Calculated properties

crystal	space group	case	functional	remark	result	lab value
Cu₃AsSe₄	I-42m	+1.6% uniaxial strain along [001]	PBEsol+SOC	-	calculated band gap 0.0 eV	unstrained Cu3AsSe4 (I-42m): band gap = 0.88 eV (298 K)
Na₂AcYS₄	P2/m	at 1.5 GPa	DFT (r2SCAN)	-	lowest optical phonon at the zone centre (negative if imaginary) 61.38 cm⁻¹	-
MoWSe₂Te₂	P-6m2	-	DFT-PBEsol	-	hole mass (harmonic mean over directions) 0.907 m_e	-
TiNbSi2	Pmc21	-	DFT (r2SCAN)	-	density of states within about 0.2 eV of the Fermi level 0.526 states/eV per atom	-
SrTiV₂O₈	P-3m1	on the lattice of SrHfV2O8	DFT (r2SCAN)	-	calculated band gap 2.6 eV	-
Zr₂CuSn	P4/mmm	-	optPBE-vdW	without LO-TO splitting	highest zone-center phonon 230 cm⁻¹	-
KNaTiF₆	P312	+3% biaxial strain in the (10-10) plane	DFT-PBEsol	-	energy relative to the unstrained cell 3.033 meV/atom; mean in-plane stress, positive in tension 0.944 GPa	-
Ti4Pt4Sn3Si	P-43m	-	DFT-PBEsol	-	electron effective mass 0.69 electron masses	-
Ag₂HgGeS₂Te₂	Fmm2	-	DFT-PBEsol	-	calculated band gap 0.0 eV	-
CuAu-I-type MnPt	-	-	MACE-MPA-0 (machine-learned potential)	-	volume 15 Å³ per atom	volume = 14.66 Å³/atom (diffraction)
GaAl₂P₃	P3m1	-2.4% biaxial strain in the (0001) plane	hybrid DFT (HSE06)	-	calculated band gap 2.0 eV	-
Al₅As₂P₃	R3m	+1.5% biaxial strain in the (0001) plane, other dimensions held	r²SCAN+D4	-	energy relative to the unstrained cell 6.195 meV/atom; mean in-plane stress, positive in tension 3.014 GPa	-
Ti₂NiAu	P4mm	-	SCAN	doubtful: it includes the strain energy of another functional's geometry	formation energy -0.5 eV per atom	-
Mn2FeAl	P4/mmm	-	DFT-PBEsol	-	longitudinal speed of sound in a polycrystal 6.815 km/s; transverse speed of sound in a polycrystal 3.792 km/s; elastic Debye temperature 556.0 K	-
MnSn	P2₁3	-	optB86b-vdW	-	magnetic moment 1.5 μB per atom	-
La₂Rh₂Ag	P2/m	-	DFT (r2SCAN)	-	formation energy -0.6 eV per atom	-
CuAuMg₆Zn₄	Imm2	-	SevenNet-0 (machine-learned potential)	-	shear modulus (Hill average) 10.15 GPa; Young's modulus (Hill average) 28.57 GPa; highest zone-centre vibration of the computed cell 261.4 cm⁻¹; Poisson's ratio (Hill average) 0.407; longitudinal speed of sound in a polycrystal 3.523 km/s; transverse speed of sound in a polycrystal 1.392 km/s	-
AuAsTe₄	C2/m	+1.5% uniaxial strain along [100]	optB86b-vdW	-	density of states within about 0.2 eV of the Fermi level 0.506 states/eV per atom	-
BaSrSi	F-43m	-	PET-OMAD-S (machine-learned potential)	-	formation energy -0.3 eV per atom	-
NaCaCdSb	F-43m	-	DFT (r2SCAN)	doubtful: the gap is so narrow that the bands may be inverted	hole mass (harmonic mean over directions) 0.113 m_e	-
CsK₃Au₂Sb₂	Pm	-	DFT-PBEsol	-	volume 35 Å³ per atom	-
WAlC₂	P3m1	-	PBEsol+SOC	-	calculated band gap 0.0 eV	-
MgSc₂Se₄	R-3m	-	PET-OMat-S+D3(BJ) (machine-learned potential)	-	lowest optical phonon at the zone centre (negative if imaginary) -27.85 cm⁻¹	-
Ti₂InAlC	P4/mmm	on the lattice of Sc2InAlC	hybrid DFT (HSE06)	-	calculated band gap 0.0 eV	-